cubic BaPdF6 (barium hexafluoropalladate) (space group No. 225); PBEsol (remark: without LO-TO splitting); ω_max(Γ) 595 cm⁻¹
orthorhombic Cs2HgClBr3 (space group No. 71); PET-OMAD-S (machine-learned potential) (remark: without LO-TO splitting); ω_max(Γ) 182 cm⁻¹
tetragonal KCdP (space group No. 129); PBEsol (remark: without LO-TO splitting); ω_max(Γ) 254 cm⁻¹
Pd5Sn7 (space group I4mm); r²SCAN (remark: without LO-TO splitting); ω_max(Γ) 199 cm⁻¹
trigonal Ba2Rh (space group No. 164); HSE06 (remark: without LO-TO splitting); ω_max(Γ) 104 cm⁻¹
orthorhombic La2RhGe (space group No. 38); PET-OMat-S (machine-learned potential) (remark: without LO-TO splitting); ω_max(Γ) 160 cm⁻¹
BaMgAg2Si (space group I-4m2), on the lattice of BaMgAg2Al; PET-MAD-S 1.6 (machine-learned potential) (remark: without LO-TO splitting); ω_max(Γ) 210 cm⁻¹
tetragonal FrRb2TaO4 (space group No. 121), -1% biaxial strain in the (001) plane; PBEsol (remark: without LO-TO splitting); ω_max(Γ) 820 cm⁻¹
monoclinic RhPt5 (space group No. 12), +3.6% uniaxial strain along [100]; PBEsol (remark: without LO-TO splitting); ω_max(Γ) 208 cm⁻¹
trigonal ordered ZnS0.25Se0.75 (space group No. 156), at 3 GPa; Stillinger-Weber (force field) (remark: without LO-TO splitting); ω_max(Γ) 455 cm⁻¹
cubic ScZrRuPt (space group No. 216), +1% biaxial strain in the (001) plane; PBEsol (remark: without LO-TO splitting); ω_max(Γ) 261 cm⁻¹
Pb2TeBr2 (space group R-3m); r2SCAN+rVV10 (remark: without LO-TO splitting); ω_max(Γ) 133 cm⁻¹
orthorhombic OsOBr2 (space group No. 71), on the lattice of OsOCl2; rVV10 (remark: without LO-TO splitting); ω_max(Γ) 824 cm⁻¹
hexagonal RbCaAt3 (space group No. 194), on the lattice of CsCaAt3; r²SCAN (remark: without LO-TO splitting); ω_max(Γ) 224 cm⁻¹
monoclinic CsCu3S2 (space group No. 12); PBEsol (remark: without LO-TO splitting); ω_max(Γ) 326 cm⁻¹
monoclinic AgHgInSe3 (space group No. 8); r²SCAN (remark: without LO-TO splitting); ω_max(Γ) 215 cm⁻¹
monoclinic PtAl7 (space group No. 12); EAM (force field) (remark: without LO-TO splitting); ω_max(Γ) 329 cm⁻¹
trigonal K2PbSnSb2 (space group No. 156), on the lattice of K2PbSnAs2; PET-OMat-S (machine-learned potential) (remark: without LO-TO splitting); ω_max(Γ) 182 cm⁻¹
orthorhombic Sr3In2SnGe (space group No. 44); r²SCAN (remark: without LO-TO splitting); ω_max(Γ) 195 cm⁻¹
antifluorite magnesium silicide, +1.5% biaxial strain in the (110) plane; PET-OMAD-S (machine-learned potential) (remark: without LO-TO splitting); ω_max(Γ) 277 cm⁻¹ [experiment: unstrained Mg2Si (Fm-3m): highest zone-centre phonon = 267 cm⁻¹ (at 300 K)]
orthorhombic HfW2C2 (space group No. 71); SevenNet-l3i5 (machine-learned potential) (remark: without LO-TO splitting); ω_max(Γ) 555 cm⁻¹
monoclinic Ca2AgCuS4 (space group No. 12); HSE06 (remark: without LO-TO splitting); ω_max(Γ) 316 cm⁻¹
tetragonal Pb4CoCuAg2N2 (space group No. 139); HISS (remark: without LO-TO splitting); ω_max(Γ) 1006 cm⁻¹
tetragonal Sc2S (space group No. 129), +0.75% biaxial strain in the (100) plane; HSE06 (remark: without LO-TO splitting); ω_max(Γ) 346 cm⁻¹
Sn9Si (space group R3m), +2% biaxial strain in the (0001) plane; PBEsol (remark: without LO-TO splitting); ω_max(Γ) 304 cm⁻¹
orthorhombic K2AgSb (space group No. 63), -1.5% uniaxial strain along [100]; r²SCAN (remark: without LO-TO splitting); ω_max(Γ) 191 cm⁻¹
1T-hafnium disulphide (space group No. 164), +1.5% biaxial strain in the (0001) plane; PET-OMat-S+D3(BJ) (machine-learned potential) (remark: without LO-TO splitting); ω_max(Γ) 330 cm⁻¹ [experiment: unstrained HfS2 (1T, P-3m1): highest zone-centre phonon = 340.2 cm⁻¹ (300 K, Raman scattering)]
SrMgAu2Sn2 (space group P-3m1), on the lattice of SrMgAu2Ga2; r²SCAN (remark: without LO-TO splitting); ω_max(Γ) 236 cm⁻¹
hexagonal ordered Si0.5Sn0.5 (space group No. 186), +2% biaxial strain in the (0001) plane; GFN1-xTB (tight binding) (remark: without LO-TO splitting); ω_max(Γ) 353 cm⁻¹
trigonal InAl5As3P3 (space group No. 156), -3% biaxial strain in the (0001) plane, other dimensions held; r²SCAN (remark: without LO-TO splitting); ω_max(Γ) 489 cm⁻¹
trigonal Cd2MgSe2Te (space group No. 156); PBEsol (remark: without LO-TO splitting); ω_max(Γ) 301 cm⁻¹
cubic boron arsenide (space group No. 216), +1% biaxial strain in the (110) plane; r²SCAN (remark: without LO-TO splitting); ω_max(Γ) 694 cm⁻¹ [experiment: unstrained BAs (zinc blende, F-43m): highest zone-centre phonon = 698 cm⁻¹ (single crystal, 294 K, Raman spectroscopy)]